Calculated properties

Q: What does HSE06+D3 give for C7H8N4Te (space group P21, #4) (at 3 GPa)?
A: The density is 2.492 g/cm³, the mean distance to the nearest neighbour is 1.205 Å, the shortest distance from H to its first shell of neighbours is 1.026 Å, the longest distance from H to its first shell of neighbours is 1.090 Å and the change in volume is -17.90 %.

Task: estimate the SevenNet-0 (machine-learned potential) result for Sr2TiNbO6 (space group C2/m, #12) (remark: without LO-TO splitting).
Answer: highest zone-center phonon frequency 670 cm-1

Q: What does HSE06 give for L12 Pt3Sn (space group Pm-3m, #221) (+2% uniaxial strain along [111])?
A: The computed band gap is 0.00 eV.

Task: estimate the HSE06 result for Fe4PtPdNi2 (space group Cmmm, #65) (remark: doubtful: it includes the strain energy of another functional's geometry).
Answer: formation energy -0.28 eV/atom

Task: estimate the optB88-vdW result for CuCr2S4 (space group I41/amd).
Answer: net magnetic moment 0.72 μB/atom
When CuCr2S4 (spinel, Fd-3m) is measured, the saturation moment per atom is 0.71 μB.

Q: What does PET-OMat-S (machine-learned potential) give for ordered NaInS1.5Te0.5 (space group C2, #5)?
A: The lowest optical phonon at the zone centre (negative if imaginary) is 53.48 cm⁻¹.

Q: What does r2SCAN give for SrAu2Ga2 (space group Fddd, #70) (on the lattice of SrRh2Ga2)?
A: The density of states within about 0.2 eV of the Fermi level is 0.429 states/eV per atom.

Task: estimate the PET-OMAD-S (machine-learned potential) result for ordered Ga0.125Al0.875Sb0.25As0.75 (space group Pm, #6) (remark: without LO-TO splitting).
Answer: highest zone-center phonon frequency 367 cm-1

Q: What does r2SCAN+D3(BJ) give for C2H6Zn (space group P21/c) (remark: doubtful: two programs disagree under rVV10)?
A: The volume is 9.3 Å³/atom.

Task: estimate the DD-r2SCANH result for Mg2BeCd3Te6 (space group P3m1, #156).
Answer: computed smallest direct gap 2.307 eV

Task: estimate the PBEsol result for AlB2-type CrB2 (+3% biaxial strain in the (0001) plane, other dimensions held) (remark: without LO-TO splitting).
Answer: highest zone-center phonon frequency 832 cm-1

Task: estimate the MACE-MPA-0 (machine-learned potential) result for NaTbO2 (space group R-3m, #166).
Answer: lowest optical phonon at the zone centre (negative if imaginary) 118.8 cm⁻¹

Q: What does WC give for Zr3NbIn2C2 (space group P3m1)?
A: The computed band gap is 0.00 eV.

Q: What does PBEsol give for Pb3Be3S2Se4 (space group Cm, #8) (-0.75% uniaxial strain along [010])?
A: The volume is 24.2 Å³/atom.

Task: estimate the rVV10 result for Ga2B4N5P (space group P3m1, #156) (on the lattice of Al2B4N5P) (remark: doubtful).
Answer: density of states within about 0.4 eV of the Fermi level 0.201 states/eV per atom

Task: estimate the r2SCAN result for CoPd4In3 (space group P2/m, #10).
Answer: density of states within about 0.4 eV of the Fermi level 0.385 states/eV per atom and largest spin moment on one atom 1.958 μB

Task: estimate the HSE06 result for Ta3Pt2Ni (space group P21/m, #11).
Answer: density of states within about 0.4 eV of the Fermi level 0.435 states/eV per atom

Q: What does r2SCAN give for H8Zn3P2O12 (space group P21/c, #14) (remark: doubtful)?
A: The hole mass (harmonic mean over directions) is 5.600 m_e.

Q: What does PBEsol give for FeCo3Pt (space group P21/m, #11)?
A: The longitudinal speed of sound in a polycrystal is 5.415 km/s, the transverse speed of sound in a polycrystal is 2.827 km/s and the elastic Debye temperature is 415.2 K.

Task: estimate the GFN1-xTB (tight binding) result for α-Ti2O3.
Answer: computed band gap 0.00 eV
In the lab, it shows a band gap of 0.2 eV (corundum, 298 K).

Task: estimate the r2SCAN result for TaMo8 (space group I4/mmm).
Answer: volume 15.9 Å³/atom

Q: What does optPBE-vdW give for RhFe (space group I41/amd, #141)?
A: The computed band gap is 0.00 eV.

Q: What does r2SCAN give for Sr3Ag2Zn2As4 (space group P-3m1, #164)?
A: The volume is 24.0 Å³/atom.

Q: What does MACE-MPA-0 (machine-learned potential) give for Nb2CrAg (space group P4/mmm, #123) (remark: doubtful: the cell is unstable against strain in DFT)?
A: The bulk modulus is 126 GPa.

Task: estimate the PBEsol result for ordered PtPdGe0.5Si1.5 (space group Pm, #6).
Answer: density of states within about 0.2 eV of the Fermi level 0.272 states/eV per atom

Q: What does PET-OMat-S (machine-learned potential) give for Sc4AgNi2Hg (space group R-3m)?
A: The shear modulus (Hill average) is 24.49 GPa, the Young's modulus (Hill average) is 67.34 GPa, the elastic constant C11 is 127.6 GPa, the elastic constant C12 is 74.63 GPa, the elastic constant C13 is 69.50 GPa and the elastic constant C33 is 126.4 GPa.

Q: What does r2SCAN+D3(BJ)-ATM give for C12H4Cl4S4 (space group P21/c, #14) (at 3 GPa)?
A: The volume is 12.8 Å³/atom.
As measured, C12H4Cl4S4 (P21/c) at ambient pressure has a volume of 14.94 Å³/atom (123 K, diffraction).

Task: estimate the PET-MAD-S 1.6 (machine-learned potential) result for K2CdSiSe4 (space group I-42m, #121) (remark: doubtful: the cell is unstable against strain in DFT).
Answer: shear modulus (Hill average) 5.71 GPa, Young's modulus (Hill average) 16.06 GPa, elastic constant C11 34.17 GPa, elastic constant C12 27.56 GPa, elastic constant C13 19.08 GPa and elastic constant C33 60.53 GPa

Q: What does optB88-vdW give for Ti2Mo2CN (space group Imm2, #44) (-4.5% biaxial strain in the (100) plane)?
A: The volume is 12.1 Å³/atom.

Task: estimate the MVS result for In (space group Im-3m).
Answer: density of states within about 0.2 eV of the Fermi level 0.449 states/eV per atom and mean Fermi velocity 16.41 10⁵ m/s

Q: What does SevenNet-0 (machine-learned potential) give for CoMn2VO6 (space group R3, #146)?
A: The volume is 10.8 Å³/atom.

Q: What does PBEsol give for CaSnO3 (space group R-3) (+2.25% shear strain between [0001] and [1-100]) (remark: doubtful)?
A: The hole mass (harmonic mean over directions) is 2.105 m_e.